Calculated properties

perovskite CaMoO3
functional: r2SCAN+U
ΔEf: -2.6 eV atom⁻¹
experimental value: formation enthalpy -296 kcal/mol (298 K)

tetragonal Co4Al3Si (P4/mmm, no. 123)
functional: r2SCAN meta-GGA
ΔEf: -0.5 eV atom⁻¹

tetragonal KZn4P3 (P4/mmm, no. 123)
functional: r2SCAN meta-GGA
ΔEf: -0.4 eV atom⁻¹

tetragonal SrAgTeF (P4/nmm, no. 129)
functional: r2SCAN+rVV10
ΔEf: -2.2 eV atom⁻¹

tetragonal Mn7GaN2 (P4/mmm, no. 123)
functional: r2SCAN meta-GGA
ΔEf: -0.4 eV atom⁻¹

orthorhombic KLi2As (Pmmn, no. 59)
functional: r2SCAN+rVV10
ΔEf: -0.7 eV atom⁻¹

orthorhombic ZrIrZn (Pnma, no. 62)
functional: r2SCAN meta-GGA
ΔEf: -0.7 eV atom⁻¹

triclinic Pb15CuZr16O48 (P1, no. 1)
functional: r2SCAN meta-GGA
ΔEf: -2.7 eV atom⁻¹

monoclinic Sr2SiSe4 (P21/c, no. 14)
functional: r2SCAN+rVV10
ΔEf: -1.6 eV atom⁻¹

orthorhombic Ba2ZnSe3 (Pnma, no. 62)
functional: r2SCAN+rVV10
ΔEf: -1.9 eV atom⁻¹

tetragonal Th2FeAl4Ge2 (I4/mmm, no. 139)
functional: r2SCAN meta-GGA
ΔEf: -0.5 eV atom⁻¹

monoclinic ZrCd7Sb16 (C2, no. 5)
functional: r2SCAN+rVV10
ΔEf: 0.0 eV atom⁻¹

tetragonal barium orthotitanate (I4/mmm, no. 139)
functional: r2SCAN+rVV10
ΔEf: -3.4 eV atom⁻¹
experimental value: Ba2TiO4 (P21/c): formation enthalpy -2243 kJ/mol, or -3.321 eV per atom

orthorhombic Zn2TaN3 (Cmc21, no. 36)
functional: r2SCAN+rVV10
ΔEf: -0.7 eV atom⁻¹

trigonal TiNi3Al2 (P-3m1, no. 164)
functional: r2SCAN meta-GGA
ΔEf: -0.6 eV atom⁻¹

cubic Ca4MgAu (F-43m, no. 216)
functional: r2SCAN meta-GGA
ΔEf: -0.4 eV atom⁻¹

monoclinic ReSbO6 (P21/m, no. 11)
functional: r2SCAN meta-GGA
ΔEf: -1.5 eV atom⁻¹

orthorhombic perovskite CaVO3
functional: HSE06 hybrid DFT
ΔEf: -2.9 eV atom⁻¹

Tl2SnO3 (Pnma)
functional: r2SCAN meta-GGA
ΔEf: -1.3 eV atom⁻¹

tetragonal Cu2MnSiTe4 (I-42m, no. 121)
functional: r2SCAN+rVV10
ΔEf: -0.2 eV atom⁻¹

Ca7CdTi16O40 (Fmm2)
functional: r2SCANh
ΔEf: -3.3 eV atom⁻¹

zircon gadolinium vanadate
functional: HSE06 hybrid DFT
ΔEf: -3.1 eV atom⁻¹

calcite lutetium borate
functional: HSE06 hybrid DFT
ΔEf: -3.2 eV atom⁻¹

tetragonal CrRh18Zn10B8 (P4/mbm, no. 127)
functional: r2SCAN meta-GGA
ΔEf: -0.4 eV atom⁻¹

orthorhombic Nb5AlC2 (Immm, no. 71)
functional: r2SCAN meta-GGA
ΔEf: -0.4 eV atom⁻¹

orthorhombic PtGaSe (Pca21, no. 29)
functional: r2SCAN meta-GGA
ΔEf: -0.5 eV atom⁻¹

orthorhombic La2Ir3Pb5 (Ibam, no. 72)
functional: r2SCAN meta-GGA
ΔEf: -0.3 eV atom⁻¹

orthorhombic La8Ni16Zn8Al32C (Fmmm, no. 69), nonmagnetic calculation
functional: r2SCAN meta-GGA
ΔEf: -0.5 eV atom⁻¹

tetragonal MgZn3Te4 (P-4m2, no. 115)
functional: r2SCAN+rVV10
ΔEf: -0.6 eV atom⁻¹

monoclinic NaVO2F2 (P21, no. 4)
functional: r2SCAN meta-GGA
ΔEf: -2.8 eV atom⁻¹

Sc4Ni3Ir (Im-3m)
functional: r2SCAN meta-GGA
ΔEf: -0.6 eV atom⁻¹

hexagonal La5CuBi3 (P63/mcm, no. 193)
functional: r2SCAN meta-GGA
ΔEf: -0.9 eV atom⁻¹